First-principles data

1. RuAl$_3$ (P6$_3$/mmc): GGA-PBEsol density of states within about 0.2 eV of the Fermi level 0.262 states/eV per atom
2. SnPb5S6 (P2/m): HSE06 hybrid DFT calculated smallest direct gap 0.506 eV
3. Ba$_2$Zn$_4$Si$_3$GeO$_{14}$ (Pm): GGA-PBEsol calculated band gap 3.20 eV
4. HfTi$_7$O$_{16}$ (P1): GFN1-xTB (tight binding) (remark: doubtful) mean electron effective mass 3.32 m_e
5. 1T-platinum diselenide (P$\bar{3}$m1), +1.8% shear deformation between [1$\bar{1}$00] and [11$\bar{2}$0]: DFT-LDA density of states within about 0.2 eV of the Fermi level 0.242 states/eV per atom, mean Fermi velocity 3.793 10⁵ m/s
6. Cs$_2$Li$_4$UO$_6$ (P$\bar{3}$m1): GGA-PBEsol formation energy -2.17 eV/atom
7. SiGe (P$\bar{3}$m1): evGW@r2SCAN calculated smallest direct gap 1.492 eV
8. AsS$_2$ (P$\bar{3}$m1): HSE12s (remark: doubtful) mean Fermi velocity 5.948 10⁵ m/s
9. Sr$_6$AlGaO$_2$ (P4/mmm), P4/mmm-type order, 67% pairs of dissimilar atoms: HISS calculated band gap 0.00 eV
10. C$_{18}$H$_{14}$O$_2$Te$_2$ (P$\bar{1}$): r2SCAN+D3(BJ) density 2.061 g/cm³, mean distance to the nearest neighbour 1.186 Å, lattice constant a 4.036 Å, lattice constant b 10.45 Å, lattice constant c 10.73 Å, mean distance from the Te site to its 2 nearest neighbours 2.072 Å
11. BaAg2 (Cmmm): r2SCAN+rVV10 formation energy -0.26 eV/atom
12. SiO2 (Fd-3m): r2SCAN meta-GGA volume 16.9 Å³/atom; vs measured: volume = 15.04 Å³/atom (diffraction)
13. TaCo2 (Fd-3m): DFT-LDA (remark: doubtful) lowest optical phonon at the zone centre (negative if imaginary) -80.22 cm⁻¹
14. scandium niobate (P$\bar{4}$m2): GGA-PBEsol (remark: doubtful) mean electron effective mass 0.60 m_e
15. Zr$_3$W$_3$C$_5$ (Cm), -1% equibiaxial strain in (001): rev-vdW-DF2 volume 12.3 Å³/atom
16. Sr4As2ClBr (P-1): rSCAN (remark: doubtful: it includes the strain energy of another functional's geometry) energy relative to the P2/m order with 46% unlike pairs 32.34 meV/atom
17. C$_7$H$_7$ClO$_4$ (P$\bar{1}$), +4.5% equibiaxial strain in (010): r2SCAN+D4 calculated smallest direct gap 3.135 eV
18. Au5AgSb (P4/mmm): rSCAN density of states within about 0.2 eV of the Fermi level 0.390 states/eV per atom
19. UAsTe (P4/nmm): HSE06 hybrid DFT density of states within about 0.2 eV of the Fermi level 0.349 states/eV per atom, spin polarisation near the Fermi level 42.96 %, largest spin moment on one atom 2.065 μB; vs measured: UAsTe (I4/mmm): ordered moment = 1.29 μB (for U, neutron diffraction)
20. BaHfPb2O6 (F-43m): HSE06 hybrid DFT formation energy -2.18 eV/atom
21. InGa$_6$N$_3$As$_4$ (R3m): r2SCAN meta-GGA density of states within about 0.4 eV of the Fermi level 0.066 states/eV per atom
22. La$_2$PdCuSb$_2$O$_2$ (P$\bar{4}$m2): MACE-MPA-0 (machine-learned potential) elastic constant C44 28.47 GPa, Poisson's ratio (Hill average) 0.325, longitudinal speed of sound in a polycrystal 3.930 km/s, transverse speed of sound in a polycrystal 2.001 km/s, elastic Debye temperature 243.6 K
23. Sb2Si3S9 (P63/m): r2SCAN+D3(BJ) volume 25.5 Å³/atom
24. Ba$_2$UCdO$_6$ (Fm$\bar{3}$m): r2SCAN meta-GGA calculated smallest direct gap 2.032 eV
25. Cs$_2$NiBrCl$_5$ (I4mm), -1.2% equibiaxial strain in (001): GGA-PBEsol (remark: doubtful) mean electron effective mass 0.96 m_e
26. Co$_3$Rh$_5$ (P4/mmm): GGA-PBEsol volume 12.4 Å³/atom
27. hexagonal close-packed aluminum: r2SCAN meta-GGA density 2.795 g/cm³, mean distance to the nearest neighbour 2.825 Å, lattice constant a 2.825 Å, lattice constant c 4.639 Å, shortest distance from Al to another atom 2.825 Å; vs measured: Al (Fm-3m): density = 2707 kg/m³ (293 K)
28. Nb2Mn3Pt (P63/mmc): HSE06 hybrid DFT formation energy 0.63 eV/atom
29. ilmenite-type ZnSnO3 (R-3): DFT-LDA mean electron effective mass 0.18 m_e
30. Hf$_6$NO (P$\bar{3}$), +1% equibiaxial strain in (0001): HSE06 hybrid DFT density of states within about 0.4 eV of the Fermi level 0.361 states/eV per atom
31. LiAg$_2$SbSe$_4$ (P$\bar{4}$2m): AM05 elastic constant C13 4.86 GPa, elastic constant C33 20.08 GPa, elastic constant C44 3.48 GPa, Poisson's ratio (Hill average) 0.325, longitudinal speed of sound in a polycrystal 1.980 km/s, transverse speed of sound in a polycrystal 1.009 km/s
32. Ba4SnBr10 (I4/m): HSE06 hybrid DFT calculated band gap 4.42 eV